formula	symmetry	system	theory	remark	result	measured
CN5Nb2Ti4	No. 12	substitutional O on the N site (O_{N}) (site 3 of 3), 1 in 15	MACE-MPA-0 (machine-learned potential)	-	substitution energy -1.41 eV	-
BaLiP (11-20)	No. 194	4.5 Å film	HSEsol	-	ionization potential 2.20 eV	-
Sc6Te2Zn	No. 189	-	GGA-PBEsol	-	lowest optical phonon at the zone centre (negative if imaginary) 85.08 cm⁻¹	-
Ge3SeSn2Te4 (11-20)	No. 160	4.3 Å film	GGA-PBEsol	-	ionization potential 4.52 eV	-
CoPtCu4	P-3m1	(11-20) surface, 7.8 Å film	GGA-PBEsol	-	net moment 0.27 μB per atom	-
Cu2GeInLa (100)	No. 129	6.4 Å film	GGA-PBEsol	-	work function 3.83 eV	-
As2CuZr6	-	(10-10)-oriented film, about 13 Å thick (on the ordered crystal's own axes), with Ti for the outermost Zr	GGA-PBEsol	-	net moment 0.11 μB per atom	-
Mg2RhSr	No. 160	substitutional Cd on the Mg site (Cd_{Mg}) (site 1 of 2), 1 in 16	DFT-LDA	-	density of states within about 0.4 eV of the Fermi level 0.499 states/eV per atom	-
ScFe4As2	P42/mnm	-	PBEsol+DMFT	-	largest lasting moment of a d shell in the paramagnet 0.722 μB; largest instantaneous moment of a d shell 1.893 μB; mass enhancement of the quasiparticles 1.944	-
NbNi2 (001)	No. 139	7.8 Å film	GGA-PBEsol	-	density of states within about 0.2 eV of the Fermi level 1.022 states/eV per atom	-
Ba2AuInO4	P4/mmm	neutral In-on-Au antisite, 32-atom cell, from the pure elements	vdW-DF-cx	doubtful: it includes the strain energy of another functional's geometry	defect formation energy 0.61 eV	-
Mo2TaTi2 (0001)	No. 166	4.6 Å film	HISS+SOC	-	theoretical band gap 0.00 eV	-
IrAl₃	P6₃/mmc, no. 194	Bi on the Ir site, 25% Bi	HSE06 hybrid DFT	-	density of states within about 0.4 eV of the Fermi level 0.203 states/eV per atom	-
SrNbIr2Al	I-4m2	neutral Al-on-Nb antisite, 25-atom cell, from the pure elements	r2SCAN meta-GGA	-	defect formation energy -0.72 eV	-
Ag8GeS12Si3	No. 1	-	GGA-PBEsol	doubtful: the cell and its end members may not have kept one structure	energy of mixing from Ag2SiS3 and Ag2GeS3 in the P21/c structure 0.594 meV/atom	-
AsKO6Se (11-20)	No. 149	4.8 Å film	HSE06 hybrid DFT	-	theoretical smallest direct gap 4.773 eV	-
spinel zinc cobaltite	-	neutral antisite Zn on the Co sublattice (Zn_{Co}), 28-atom cell	HSE06 hybrid DFT	-	theoretical widest gap near the Fermi level 2.331 eV; theoretical gap between filled and empty levels 0.000 eV; net spin moment of the cell 1 μB; largest spin moment on one atom 0.140 μB	ZnCo2O4 (Fd-3m): band gap 1.3 eV (film, x-ray photoemission and absorption with optical spectroscopy)
NiPd5 (101)	No. 123	10.6 Å film	r2SCAN meta-GGA	-	work function 4.68 eV	-
rock-salt InSe	Fm-3m	-	GAM	-	volume 28.7 Å³ per atom	-
Mo2SSe2Te	-	substitutional As on the Se site (As_{Se}) (site 2 of 2) in a sheet, 1 in 12	DFT-LDA	doubtful	work function 4.99 eV	-
B2C2Mg	No. 58	neutral vacant Mg site (Vac_{Mg}), 60-atom cell, from the pure elements	r2SCAN+D3(BJ)	doubtful: it includes the strain energy of another functional's geometry	defect formation energy 3.15 eV	-
INaO4 (001)	No. 15	8.8 Å film	HSE06 hybrid DFT	-	ionization potential 9.62 eV	-
manganese aluminum	No. 221	substitutional Li on the Al site (Li_{Al}), 1 in 16	v2-sregTM	-	density of states within about 0.4 eV of the Fermi level 0.787 states/eV per atom; spin polarisation near the Fermi level -69.43 %; net spin moment of the cell 32.26 μB; largest spin moment on one atom 2.199 μB	-
CaAuAl	Pnma	neutral Ca-on-Au antisite, 24-atom cell	GGA-PBEsol	-	density of states within about 0.4 eV of the Fermi level 0.500 states/eV per atom	-
BeCl3Rb	No. 12	substitutional Ba on the Rb site (Ba_{Rb}), 1 in 6	MS-PBEl	-	net spin moment of the cell 1.002 μB; largest spin moment on one atom 0.111 μB	-
GeNiPd	No. 129	substitutional Pt on the Ni site (Pt_{Ni}), 1 in 8	HISS	-	density of states within about 0.4 eV of the Fermi level 0.129 states/eV per atom	-
Au6BaSr2 (10-10)	No. 191	7.1 Å film	GGA-PBEsol	-	work function 3.57 eV	-
ordered Ru2Si2.25Ge0.75	No. 5	-	PET-MAD-S 1.6 (machine-learned potential)	-	shear modulus (Hill average) 91.77 GPa; Young's modulus (Hill average) 230.8 GPa; highest zone-centre vibration of the computed cell 466.6 cm⁻¹; Poisson's ratio (Hill average) 0.258; longitudinal speed of sound in a polycrystal 6.135 km/s; transverse speed of sound in a polycrystal 3.505 km/s	-
Au2CoLa5 (100)	No. 55	4.5 Å film	GGA-PBEsol	-	surface energy 0.75 J/m²	-
B2 RhSm (110)	-	4.8 Å film	GGA-PBEsol	-	work function 2.94 eV	-
CN5H4Cl	No. 9	substitutional Te on the Cl site (Te_{Cl}), 1 in 4	rMS-RPBEl	-	net spin moment of the cell 1 μB; largest spin moment on one atom 0.265 μB	-
Ga2PdSc3 (101)	No. 123	12.6 Å film	HISS	doubtful: it includes the strain energy of another functional's geometry	surface energy 1.60 J/m²	-